Simulation summary

Within DFT (PBE), a (010)-oriented surface of monoclinic CuInSSe (Cc, monoclinic) (thickness t = 12.1 Å) is found to have an E_vac − E_CBM of 4.5 eV.
galena (PbS) (Fm-3m) was studied in rVV10+SOC (remark: doubtful), where its isotropic shear modulus μ (Hill approximation) equals 28.82 GPa, its Hill Young's modulus EH equals 73.47 GPa, its C11 equals 126.6 GPa, its C12 equals 18.29 GPa, its C44 equals 18.36 GPa and its polycrystalline Poisson's ratio ν (Hill average) equals 0.275. Experiment gives it a shear modulus of 31.9 GPa (galena, 298 K, Voigt-Reuss-Hill average), a Young's modulus of 68.95 GPa (polycrystal, PECS sintered, resonant ultrasound spectroscopy), a C11 of 124 GPa (galena, 298 K), a C12 of 29.8 GPa (galena, single crystal, 298 K), a C44 of 24.8 GPa (cubic) and a Poisson's ratio of 0.28 (galena, isotropic mean value for mineral).
A (112̄0)-oriented surface of trigonal ordered Cd₀.₅Zn₀.₅S (P3m1, trigonal) (thickness t = 3.9 Å) was studied in DFT (PBEsol), where its mean NN distance equals 2.295 Å, its film thickness t from the outermost nuclear positions equals 2.540 Å and its minimum atomic pair distance r_min equals 2.243 Å.
Within DFT-LDA, tetragonal YAl₂ (I4₁/amd, tetragonal) is found to have a calculated band gap of 0.0 eV. As measured, YAl2 (Fd-3m) has a band gap of 0 eV (a metal, no gap).
Within DFT (PBEsol), B2 NiAl (Pm-3m) is found to have an E_form of -0.7 eV/atom. In experiments on it, the formation enthalpy is -120 kJ/mol (thermochemical measurement).
tetragonal LaRhGe₃ (I4mm, tetragonal) was studied in WC, where its DOS within ~0.4 eV of EF equals 0.324 states/eV per atom.
A Ni_{Pd} center in monoclinic Pt₅PdSi₃ (C2, monoclinic) (1/4 substitution) was studied in PET-OMat-S (machine-learned potential), where its substitutional energy equals 0.4 eV.
Within HSE06@PBE, a (110)-oriented surface of cubic GaP (thickness t = 3.8 Å) is found to have an E_vac − E_CBM of 3.5 eV. Measurements on it find an electron affinity of 3.74 eV ((110) face, photoemission ionisation energy less the band gap).
A neutral V_{S} center (site 1 of 6) in monoclinic InSb₃S₆ (Cm, monoclinic) (30-site supercell, all Δμ = 0 relative to the elemental phases) was studied in PBE+D4, where its formation energy E_f equals 1.5 eV.
tetragonal Fe₂CoO₃ (I4/mmm, tetragonal) was studied in PET-OMat-S (machine-learned potential), where its compression modulus equals 139 GPa.
A Bi_{Ti} center (site 1 of 3) in triclinic HfTi₅N₆ (P1̄, triclinic) (1/15 substitution) was studied in DFT (PBE), where its DOS within ~0.4 eV of EF equals 0.416 states/eV per atom.
Within DFT (PBEsol), trigonal Pd₂As (P31m, trigonal) is found to have a DOS within ~0.4 eV of EF of 0.512 states/eV per atom.
An isolated sheet of rhombohedral Bi₂S₃ (R3̄m, rhombohedral) (3-layer stack) was studied in DFT-LDA, where its energy of cleavage equals 0.3 J/m^2.
Ni3Sn-type LaAl₃ (P6₃/mmc, hexagonal) was studied in DFT (PBEsol), where its mass density equals 4.212 g/cc, its mean NN distance equals 2.872 Å, its lattice constant a equals 6.611 Å, its cell length c equals 4.580 Å and its avg. distance from La to its 12 NNs equals 3.255 Å. Experimentally, it has a density of 4.12 g/cm³ (X-ray density) and a = 6.667, c = 4.616 Å (Ni3Sn type, X-ray powder diffraction).
Within DFT (PBE), a (110)-oriented surface of orthorhombic TiSnS₄ (Imma, orthorhombic) (thickness t = 5.1 Å) is found to have a calculated band gap of 0.9 eV.
Within DFT (PBE), a (010)-oriented surface of monoclinic BaPI (Cc, monoclinic) (thickness t = 10.2 Å) (remark: doubtful: the cells may differ in a second way, such as a distortion that only some of them made, so their differences needn't come from the stated change) is found to have an E_vac − EF of 4.2 eV.
A neutral Seᵢ center in monoclinic MnSe (C2/m, monoclinic) (36-atom supercell at +2% (112̄0) epitaxial strain) was studied in DFT (PBEsol), where its max. displacement of host atoms equals 1.129 Å.
Within DFT (PBEsol), GeSi9 (R3m) is found to have a lattice constant a of 3.860 Å and a cell length c of 47.17 Å.
orthorhombic Bi₂SeS₂ (Pnma, orthorhombic) was studied in DFT (PBE), where its hole effective mass mh* harmonically averaged over directions equals 1.464 m_e.
monoclinic Mg₂ZnCd₃O₆ (Cm, monoclinic) was studied in DFT (PBEsol), where its volume per atom equals 14 Å^3/atom.
Within r2SCAN+rVV10, a (100)-oriented surface of anti-K2NiF4-type Ca₄P₂O (thickness t = 11.3 Å) is found to have a VBM depth below vacuum of 3.0 eV.
Within r2SCAN+D3(BJ), an isolated sheet of CdI2-type MgI₂ (4-layer stack) is found to have a mean NN distance of 2.918 Å, a thickness between the outermost atoms of 23.94 Å and a mean spacing of neighbouring layers of 6.869 Å.
An isolated sheet of β-GaSe (2-layer stack) was studied in PET-OMat-S+D3(BJ) (machine-learned potential), where its energy of cleavage equals 0.3 J/m^2.
Within r2SCAN+rVV10, rhombohedral Ba₃Al₃Si₂Ge (R32, rhombohedral) (remark: doubtful: it includes the strain energy of another functional's geometry) is found to have an energy relative to the composition-weighted average of BaAlGe and BaAlSi in their P6̄m2 forms of -0.416 meV per atom.
Within DFT (PBE), 2H-Au is found to have a lattice constant a of 2.909 Å and a cell length c of 4.904 Å. Measurements on Au (P63/mmc) find a = 2.9, c = 4.88 Å (diffraction).
bcc In was studied in DFT-LDA (remark: doubtful), where its DOS within ~0.4 eV of EF equals 0.532 states/eV per atom.
Within DFT (PBE), ReO3-type WO₃ is found to have a lattice constant a of 3.824 Å. In experiments on it, a = 3.772 Å (powder).
Within HSE06@PBE, a sheet of MgHgI4 (P21/m) (2 layers) is found to have a VBM depth below vacuum of 6.8 eV.
orthorhombic ordered Hg₀.₆Zn₀.₄Te (Imm2, orthorhombic) was studied in Stillinger-Weber (force field), where its ΘD (elastic) equals 161.6 K.
Within MACE-MPA-0 (machine-learned potential), NiAs-type CrTe (P63/mmc) is found to have a volume per atom of 23 Å^3/atom. In the lab, it shows a volume of 21.31 Å³/atom (diffraction).
A (001)-oriented surface of orthorhombic NiAl₂ (Immm, orthorhombic) (thickness t = 12.0 Å) was studied in PW91, where its DOS within ~0.2 eV of EF equals 0.518 states/eV per atom.
Within DFT (PBEsol), hcp Ni (P63/mmc) is found to have a calculated band gap of 0.0 eV. In experiments on Ni (Fm-3m), the band gap is 0 eV (a metal, no gap).